Simulation summary

Au1 Ga1 Mn2 [No. 139] was studied in DFT-r2SCAN, where its compression modulus equals 108 GPa. K3BaNb2As4 [Cm] was studied in DFT-r2SCAN, where its compression modulus equals 30 GPa. MnNH·NH3 [No. 14] was studied in r²SCAN+U+rVV10, where its compression modulus equals 21 GPa. As2 Co2 O5 [No. 2] was studied in r²SCAN+U, where its compression modulus equals 47 GPa. C2 Cu1 F12 Fe2 Hf1 O4 [No. 15] was studied in r²SCAN+rVV10, where its compression modulus equals 57 GPa. MnP-type iron monoarsenide [No. 62] was studied in DFT-r2SCAN, where its compression modulus equals 95 GPa. In the lab, FeAs (Pnma) shows a bulk modulus of 113.5 GPa (orthorhombic MnP-type, powder, 300 K, x-ray diffraction in diamond anvil cell). Fe2 O10 Zn7 [No. 160] was studied in r²SCAN+U, where its compression modulus equals 162 GPa. Mn9Co16Si7 [Fm-3m] was studied in DFT-r2SCAN, where its compression modulus equals 234 GPa. Ca1 Sn1 Sr1 [No. 62] was studied in DFT-r2SCAN, where its compression modulus equals 32 GPa. Ba2 La1 O6 Ta1 [No. 12] was studied in DFT-r2SCAN, where its compression modulus equals 131 GPa. Within r²SCAN+U, Mo1 Ni2 O6 [No. 1] is found to have a compression modulus of 80 GPa. Within DFT-r2SCAN, Hf1 La2 O5 [No. 62] is found to have a compression modulus of 123 GPa. Within DFT-r2SCAN, B6 Na2 Se3 [No. 167] is found to have a compression modulus of 46 GPa. Mn6IrGa [Fm-3m] was studied in DFT-r2SCAN, where its compression modulus equals 68 GPa. Within r²SCAN+rVV10, AgHg2GaTe4 [I-42m] is found to have a compression modulus of 46 GPa. Within r²SCAN+U, Fe2W2O9 [R-3c] is found to have a compression modulus of 191 GPa.